Computed values

| crystal | space group | method | mean atomic volume [Å3/atom] | expt. |
|---|---|---|---|---|
| GaCuPdIr | #216 | r2SCAN | 13 | - |
| ThCs2Br2Cl4 | #12 | r²SCAN+rVV10 | 34 | - |
| C10H20O2 | P21 | r²SCAN+rVV10 | 8 | - |
| FeMn3As4 | #10 | r2SCAN | 17 | - |
| In4Ag2PdBa | #166 | r2SCAN | 25 | - |
| MoWV2 | #225 | r2SCAN | 14 | - |
| Ti4PdAl | P4/mmm | r2SCAN | 16 | - |
| W2LaSi2C | #123 | r2SCAN | 16 | - |
| Sn2Au9La | #166 | r2SCAN | 21 | - |
| Au2YCa2 | #127 | r2SCAN | 26 | - |
| SrGeSe2 | #31 | r²SCAN+rVV10 | 27 | - |
| GaAg5Mg6 | #65 | r2SCAN | 18 | - |
| Sr4NpN4 | C2/m | r²SCAN+rVV10 | 22 | - |
| Pb2AgTeO6 | #146 | r2SCAN | 15 | - |
| IrMnBaO6 | #149 | r²SCAN+U | 14 | - |
| C5H3CdN5O2 | P21/c | r²SCAN+rVV10 | 12 | volume = 11.88 Å³/atom (293 K, diffraction) |
| Ho3Cu3Sb4 | I-43d | r2SCAN | 22 | - |
| Ba4As3 | I-43d | r²SCAN+rVV10 | 35 | - |
| VRa3O5 | #140 | r²SCAN+U | 19 | - |
| C12H15Cl3NO5P | #4 | r²SCAN+rVV10 | 10 | - |
| CsCrP2O8 | #12 | r²SCAN+U | 15 | - |
| AuPt2Ba6 | #162 | r²SCAN+rVV10 | 46 | - |
| PuRbTe2 | #166 | r²SCAN+rVV10 | 39 | - |
| InZn5Ba5 | #187 | r2SCAN | 32 | - |